DFT results

PBE0+D3(BJ)-ATM run on Mg3ZnO4 (P4/mmm), at 5 GPa finished: theoretical bandgap = 5.44 eV
MACE-MPA-0 (machine-learned potential) run on Mg6SeTe5 (P3m1) finished: average volume per atom = 33.0 A^3/atom
PBE+D3(BJ) run on high-pressure rhombohedral KO3Cl, on the lattice of KO3Br finished: theoretical bandgap = 5.13 eV [experimental value: unstrained KO3Cl (P21/m): band gap = 8.0 eV (reflection and photoemission yield spectra)]
DFT (PBE) run on ordered Si0.5Ge0.5 (I-4m2) finished: near-Fermi-level density of states (DOS, window half-width ≈ 0.2 eV) = 0.374 states/eV per atom, average vF = 12.99 10⁵ m/s
r²SCAN+rVV10 run on AgCrTe2 (silver chromium telluride) (R3m) finished: net magnetic moment μ = 0.75 Bohr magnetons per atom
DFT (PBEsol) run on CsCuO2 (cesium copper oxide) (Cmcm), +0.75% biaxial strain in the (001) plane finished: a = 5.299 angstrom, lattice parameter b = 12.08 angstrom, unit cell dimension c = 5.442 angstrom, density = 4.357 g/cm3, mean nearest-neighbour distance = 2.102 angstrom, shortest O–neighbor distance in the first coordination shell = 1.827 angstrom [experimental value: CsCuO2 (Cmcm): a = 5.22, b = 12.19, c = 5.43 Å (diffraction, on the paper's own axes)]
DFT (PBE) run on LiNaTa2O6 (lithium sodium tantalum oxide) (P4/mmm) (remark: doubtful) finished: electron band mass = 0.41 m₀
hybrid DFT (HSE06) run on GaAlPSb (Pmm2) (remark: doubtful: the step to a band edge, which was taken from another method's bands, may not hold here) finished: theoretical bandgap = 1.00 eV
SCAN run on wurtz-stannite AgCd2GaS4 (remark: doubtful: the cell isn't fully relaxed) finished: hole effective mass mh* harmonically averaged over directions = 0.492 m₀
GW (G₀W₀@PBE) run on NaBeSb (sodium beryllium antimonide) (P6_3/mmc), -2.4% biaxial strain in the (0001) plane, other dimensions held finished: theoretical smallest direct gap = 2.129 eV
DFT (PBE) run on LiSnO3 (P4mm) finished: near-Fermi-level density of states (DOS, window half-width ≈ 0.2 eV) = 0.697 states/eV per atom
revPBE run on B2 VFe, -1.5% biaxial strain in the (001) plane finished: near-Fermi-level density of states (DOS, window half-width ≈ 0.2 eV) = 1.209 states/eV per atom, average vF = 2.957 10⁵ m/s, spin polarisation in the vicinity of the Fermi level = 58.67 %, maximum local spin moment = 1.274 μ_B, E_strain = 4.380 meV/atom, ⟨σ∥⟩ (tension positive) = -3.367 GPa [experimental value: unstrained VFe (Pm-3m): ordered moment = 0.91 μB (for Fe, ordered alloy, average Fe moment)]
PET-OMat-S (machine-learned potential) run on CaMnSn (P4/nmm) (remark: not the ground state) finished: average volume per atom = 25.4 A^3/atom [experimental value: volume = 25.16 Å³/atom (diffraction)]
DFT (PBEsol) run on calcite-type AlBO3 finished: theoretical bandgap = 5.76 eV
DFT (PBEsol) run on MgSnGe2O4 (I4mm) finished: theoretical bandgap = 0.88 eV
r²SCAN+rVV10 run on Ga6N5As (R32) finished: hole effective mass mh* harmonically averaged over directions = 0.316 m₀